DFT results

| compound | space group | case | theory | volume [Å³/atom] | observed |
|---|---|---|---|---|---|
| Er3Pd4Sn4 | Immm | - | DFT-PBE | 21.7 | - |
| α-AuSe | C2/m | - | r²SCAN+rVV10 | 23.5 | volume = 23.11 Å³/atom (diffraction) |
| LiSbF6 | P-31c | - | DFT-PBE | 14.1 | - |
| Fe₅Nb₂O₁₂ | P1 | - | r²SCAN+U | 11.1 | - |
| MgBeSi | Pnma | NM calculation | DFT-r2SCAN | 14.6 | - |
| Cs₂AgTaS₄ | Fddd | - | DFT-PBE | 34.2 | volume = 32.40 Å³/atom (diffraction) |
| LaCuW₂O₈ | P-1 | - | DFT-r2SCAN | 13.9 | - |
| PbHfO₃ | R3c | - | DFT-PBE | 14.6 | PbHfO3 (Pbam): volume = 14.10 Å³/atom (100 K, diffraction) |
| RbRh₂As₂ | I4/mmm | - | r²SCAN+rVV10 | 22.1 | - |
| Sn₃Ir₂Te₃ | R-3 | - | DFT-PBE | 26.7 | - |
| SrMgTiO₄ | Pnma | - | DFT-r2SCAN | 11.8 | - |
| zircon-type ScVO₄ | I4₁/amd | - | r²SCAN+U | 11.7 | volume = 11.72 Å³/atom (diffraction) |